DFT results

Sc4HfP5 (P63/mmc), (10-17) slab by r²SCAN -> surface energy σ 1.45 J/m²
thionyl difluoride (P212121) by optB86b-vdW -> heat of formation -1.59 eV/atom
NaScTi15O32 (Pmm2) by B3LYP -> computed min. direct gap 4.86 eV, theoretical density 2.94 g/cc, E_hull (compound itself excluded from the hull) 76 meV atom⁻¹
Li3MgSi4 (C2) by r²SCAN -> G 27 GPa, elastic modulus (E) 70 GPa
cupric molybdate (C2/c) by r2SCAN+U -> theoretical density 3.88 g/cc
SrAl5Si (P4/mmm) by r²SCAN -> spectral bandwidth of optical hyperbolicity 0.23 eV, metric chroma (C*) 1, CIELAB lightness 91, a* (+ red, − green) -1, b* -1, lowest plasma energy ħω_p over all polarisations 2.96 eV
bismuth scandium oxide (R-3) by vdW-DF-cx -> atomic volume 13.7 Å3/atom; vs experiment: BiScO3 (C2): volume = 13.73 Å³/atom (diffraction)
Li2VO2 (P-3m1) by r²SCAN -> largest site-resolved magnetic moment 2.15 μB, μ_0M_s 0.00 T, ferromagnetic stabilization energy relative to the lowest competing magnetic order -219 meV per magnetic atom